r²SCANh predicts that PbCu₁₆Zn₈Si₇Te₁₆S₁₆ (P2) has a V/N of 22.2 A^3/atom.
HSE06+D3 gives phosphorus trioxide (P2₁) a V/N of 14.2 A^3/atom. In experiments on P2O3 (P21/m), the volume is 16.60 Å³/atom (diffraction).
r2SCAN meta-GGA predicts that BaLa₂Sc₂Si₂S (P4/nmm) has a V/N of 27.7 A^3/atom.
HSE06 hybrid DFT predicts that GdTiO3 (Pnma) has a V/N of 11.8 A^3/atom.
HSE06+D3 predicts that GaSn₃I₃Br₂Cl₄ (P-3) has a V/N of 34.6 A^3/atom.
r2SCAN meta-GGA predicts that NiTi₂O₆ (P4₂/mnm) has a V/N of 9.8 A^3/atom.
r2SCAN meta-GGA gives Sc₃Ti₃N₅ (C2/m) a V/N of 11.3 A^3/atom.
r²SCAN+rVV10 predicts that BaIr₄Sn₂Sb₁₀ (C2/m) has a V/N of 24.1 A^3/atom.
r2SCAN meta-GGA gives MgGa₂SiN₄ (I-42m) a V/N of 11.0 A^3/atom.
r²SCAN+rVV10 gives Sn2Se3 (P21/m) a V/N of 27.0 A^3/atom.
HSE06 hybrid DFT predicts that cubic cadmium peroxide has a V/N of 12.5 A^3/atom.
r²SCAN+rVV10 predicts that RbK₂SnBS₅ (Cm) has a V/N of 28.9 A^3/atom.
r²SCAN+rVV10 gives Cs₂RbLi₂Te₂ (P4/nmm) a V/N of 41.0 A^3/atom.
r²SCAN+rVV10 gives AlGe₂Se₆ (C222) a V/N of 26.2 A^3/atom.
r²SCAN+rVV10 gives K₉Ga₂₅As₂₀ (P-43m) a V/N of 23.0 A^3/atom.
HSEsol gives Ca₂Ge₃O₈ (C2/m) a V/N of 11.3 A^3/atom.
r2SCAN meta-GGA predicts that GaTi₃N₃ (P4/nmm) has a V/N of 11.2 A^3/atom.
HSE06 hybrid DFT predicts that TlAuS₂ (P4/mbm) has a V/N of 25.9 A^3/atom.
r²SCANh predicts that sodium bismuthate (R3c) has a V/N of 12.9 A^3/atom. In experiments on NaBiO3 (R-3), the volume is 14.30 Å³/atom (diffraction).
r²SCAN+U predicts that anatase hafnium oxide (NSP calculation) has a V/N of 14.0 A^3/atom. As measured, HfO2 (P21/c) has a volume of 11.53 Å³/atom (diffraction).
r2SCAN meta-GGA gives Cs₁₃LiMgGe₁₆ (P2₁/c) a V/N of 40.9 A^3/atom.
r²SCAN+rVV10 predicts that KBaCaYTe₄ (P2/m) has a V/N of 36.2 A^3/atom.
r²SCAN+U predicts that LiMgCr₃VO₈ (R3m) has a V/N of 10.2 A^3/atom.
r²SCAN+rVV10 gives La₃BiO (Pm-3m) a V/N of 25.7 A^3/atom.